First-principles data

compound; space group; system; observed; theory; remark; result
orthorhombic Cu₃V; Pmmn; -; -; PET-OMat-S (machine-learned potential); -; "shear modulus (Hill average) 51.01 GPa; Young's modulus (Hill average) 137.2 GPa; energy relative to the Fm-3m structure -1.94 meV/atom; Poisson's ratio (Hill average) 0.345; longitudinal speed of sound in a polycrystal 5.132 km/s; transverse speed of sound in a polycrystal 2.495 km/s"
rhombohedral AlInPAs; R3m; -; -; PBEsol+D3(BJ); -; calculated smallest direct gap 0.850 eV
cubic chromium trichloride; Pm3̄m; -; CrCl3 (hexagonal): ordered moment 2.7 μB (for Cr, neutron diffraction); DFT-r2SCAN; -; "density of states within about 0.2 eV of the Fermi level 1.365 states/eV per atom; mean Fermi velocity 1.493 10⁵ m/s; spin polarisation near the Fermi level 99.83 %; largest spin moment on one atom 3.755 μB"
rhombohedral Fe₄Pt₃; R3; -; -; DFT-r2SCAN; -; formation energy -0.22 eV per atom
hexagonal TiNb₂Ta₂N₅; P6̄m2; -; -; PET-OMat-S (machine-learned potential); without LO-TO splitting; highest zone-center phonon 644 cm⁻¹
A15 PtCr₃; -; -; volume 13.08 Å³/atom (diffraction); SevenNet-0 (machine-learned potential); -; volume 12.8 Å³ per atom
tetragonal ZnRu₅Hf₄; P4/mmm; -; -; PET-MAD-S 1.6 (machine-learned potential); -; bulk modulus 162 GPa
triclinic AlPTe₂Se₂; P1; -; -; MS-PBEl; -; formation energy -0.23 eV per atom
trigonal Be₅Cd₃S₄Se₄; P3m1; -; -; DFT-PBEsol; -; formation energy -0.68 eV per atom
trigonal Pd₇Fe₂; P3̄1m; -; -; MACE-MPA-0 (machine-learned potential); without LO-TO splitting; highest zone-center phonon 227 cm⁻¹
tetragonal Pb₉SnSi₂; P4̄m2; -; -; vdW-DF-cx; -; density of states within about 0.4 eV of the Fermi level 0.266 states/eV per atom
trigonal TiCaSeO₆; P312; -; -; DFT-PBEsol; -; volume 12.0 Å³ per atom
BaCaRh4In2; P2/m; -; -; DFT-PBEsol; -; density of states within about 0.2 eV of the Fermi level 0.743 states/eV per atom
tetragonal lead(II) molybdate; I4₁/a; 16 GPa; "PbMoO4 (I41/a) at ambient pressure: density 6.95 g/cm³ (X-ray density); PbMoO4 (wulfenite, I41/a) at ambient pressure: a = 5.42, c = 12.1 Å"; DFT-r2SCAN; -; "lattice constant a 5.258 Å; lattice constant c 11.13 Å; density 7.924 g/cm³; mean distance to the nearest neighbour 1.885 Å; mean distance from the Pb site to its 8 nearest neighbours 2.466 Å"
cubic PbCu₇; Fm3̄m; -; -; PET-OMAD-S (machine-learned potential); -; bulk modulus 130 GPa
ScCsTe2O8; P-3m1; on the lattice of ScCsSe2O8; -; GAM; doubtful; hole mass (harmonic mean over directions) 2.977 m_e
monoclinic CuCaO₂; P2₁/m; 6 GPa; -; DFT-HSE06; -; density of states within about 0.2 eV of the Fermi level 0.158 states/eV per atom
low quartz (silicon dioxide); -; -; volume 12.56 Å³/atom (diffraction); DFT-r2SCAN; -; volume 12.6 Å³ per atom
SrZrTeO6; P312; -; -; DD-r²SCANH; -; calculated band gap 5.98 eV
orthorhombic Mo₃VB₄; Cmc2₁; Cmc21-type order, 50% pairs of dissimilar atoms; -; r²SCAN-L; doubtful: it includes the strain energy of another functional's geometry; formation energy -0.54 eV per atom
ScAsO3; R3m; -; -; DFT (LDA); without LO-TO splitting; highest zone-center phonon 747 cm⁻¹
orthorhombic VTlF₈; Amm2; +2% strain along [001], no Poisson relaxation; -; DFT-HSE06; -; "mean distance to the nearest neighbour 1.903 Å; shortest distance from V to its first shell of neighbours 1.701 Å; longest distance from V to its first shell of neighbours 1.959 Å"
orthorhombic MoCrAs₂; Pmc2₁; 8 GPa; -; DFT (LDA); -; density of states within about 0.2 eV of the Fermi level 0.819 states/eV per atom
monoclinic Hf₄Se₂TeS₅; Cm; -; -; evGW0@r²SCAN; -; calculated smallest direct gap 1.334 eV
orthorhombic Al₄NP₂As; Pmm2; -; -; r²SCAN+SOC; -; volume 17.9 Å³ per atom
trigonal Rh₂SrBaO₆; P3m1; (0001) plane strained biaxially by +1.2%; -; r²SCAN-L; -; "density of states within about 0.2 eV of the Fermi level 0.616 states/eV per atom; energy relative to the unstrained cell 1.451 meV/atom; mean in-plane stress, positive in tension 1.818 GPa"
orthorhombic Ag₆CuCo₅; Cmmm; -; -; DFT-HSE06; -; formation energy 0.13 eV per atom
tetragonal scheelite BiVO4; I41/a; -; -; DFT-PBEsol; -; electron effective mass 1.05 electron masses
tetragonal In₂Cu₉Ge; P4/mmm; (110) biaxial strain, ε∥ = +2%, ε⊥ = 0; -; PET-OMAD-S (machine-learned potential); -; "energy relative to the unstrained cell 8.259 meV/atom; mean in-plane stress, positive in tension 4.789 GPa"
trigonal MoSSe; P3m1; -; MoSSe (Janus 1H monolayer, P3m1): optical gap 1.75 eV (monolayer, 77 K, photoluminescence); DD-r²SCANH; -; calculated band gap 0.95 eV
monoclinic PtVTiTe₆; Cm; -; -; r²SCAN+D3(BJ); -; formation energy -0.54 eV per atom
rhombohedral TiZrMg₂O₆; R3; (112̄0) plane strained biaxially by +1%; -; DFT-HSE06; -; calculated band gap 5.28 eV